DFT results

PBE gives a (100)-oriented surface of FeNiB2 [I-4m2, no. 119] (thickness t = 5.9 Å) a calculated bandgap energy of 0.00 eV.

HSE06@PBE predicts that a (010)-oriented surface of Na3AlGeSe [Ima2, no. 46] (thickness t = 13.8 Å) has a calculated bandgap energy of 0.96 eV.

LDA gives a (0001)-oriented surface of alpha-quartz silicon dioxide (thickness t = 5.5 Å) a calculated bandgap energy of 3.49 eV. Experiment gives bulk SiO2 (quartz, P3121) a band gap of 9.0 eV (approximate).

PBE0 gives Ba2ZrSnO6 [P4/mmm, no. 123] a calculated bandgap energy of 4.17 eV. Experiment gives BaZr0.5Sn0.5O3 (alloy, Pm-3m) a band gap of 4.2 eV (UV-vis diffuse reflectance at room temperature).

PBE+D3(BJ) predicts that a freestanding sheet of bismuth(III) telluride [R-3m, no. 166] (2 ML) has a calculated bandgap energy of 0.57 eV. Measurements on Bi2Te3 (rhombohedral tetradymite, R-3m) find a band gap of 0.14 eV (film, 10 layers, 300 K, ARPES).

PW91 gives LaYV2O8 [I-4m2, no. 119] a calculated bandgap energy of 2.85 eV.

LDA predicts that a (100)-oriented film of ThNi (roughly 14 Å in thickness, outermost Th sites occupied by Hf) has a calculated bandgap energy of 0.00 eV.

PBE predicts that MgCd2ZnTe4 [Amm2, no. 38] has a calculated bandgap energy of 0.91 eV.

GW (G0W0 from PBE) gives cubic aluminium phosphide a calculated bandgap energy of 2.24 eV. As measured, it has a band gap of 2.42 eV (298 K).

PBE+D3(BJ) predicts that CdMg2O3 [Cm, no. 8] has a calculated bandgap energy of 1.44 eV.

HSE06 gives GeSn2N4 [P21/m] a calculated bandgap energy of 1.89 eV.

r2SCAN+rVV10 predicts that ScAlN2 [Pna21, no. 33] has a calculated bandgap energy of 3.39 eV.

PBEsol predicts that PtAg3Cu4 [Cm, no. 8] has a calculated bandgap energy of 0.00 eV.

HSE06@PBE predicts that a (100)-oriented surface of MgZnF4 [Cmmm, no. 65] (thickness t = 6.5 Å) has a calculated bandgap energy of 7.08 eV.

LDA predicts that a (010)-oriented surface of cementite-type Pd3P (thickness t = 7.4 Å) has a calculated bandgap energy of 0.00 eV. Experimentally, bulk Pd3P (Fe3C type, oP16, Pnma) has a band gap of 0 eV (a metal, no gap).

PBE predicts that a (11-20)-oriented surface of AgAuCd2Sb2 [R3m, no. 160] (thickness t = 4.7 Å) has a calculated bandgap energy of 1.23 eV.

PBE predicts that a (11-20)-oriented surface of wurtzite mercuric selenide [P63mc, no. 186] (thickness t = 8.9 Å) has a calculated bandgap energy of 0.83 eV. In experiments on bulk HgSe (F-43m), the band gap is 0.0 eV (zero-gap material).

HSE06@PBE predicts that CdAs [Pbca, no. 61] has a calculated bandgap energy of 0.60 eV.

AM05 gives Ge3CSi6 [Cm, no. 8] a calculated bandgap energy of 0.00 eV.

PBEsol gives a (110)-oriented surface of PtPdZn2 [Pmmm, no. 47] (thickness t = 4.4 Å) a calculated bandgap energy of 0.00 eV.

LDA (VWN) predicts that a (311)-oriented surface of body-centered cubic niobium metal (thickness t = 5.5 Å) has a calculated bandgap energy of 0.00 eV. Experimentally, bulk Nb (Im-3m) has a band gap of 0 eV (a metal, no gap).

AM05 predicts that HfZr2NbTi4Si8 [Pmm2, no. 25] has a calculated bandgap energy of 0.00 eV.

PBEsol gives a (100)-oriented film of Na2Au3 (≈7-Å-thick layer) a calculated bandgap energy of 0.00 eV.

HSE06 gives a (11-20)-oriented surface of beta-potassium bismuth sulfide (thickness t = 10.4 Å) a calculated bandgap energy of 1.80 eV. In the lab, bulk KBiS2 (R-3m) shows a band gap of 1.55 eV (powder, diffuse reflectance).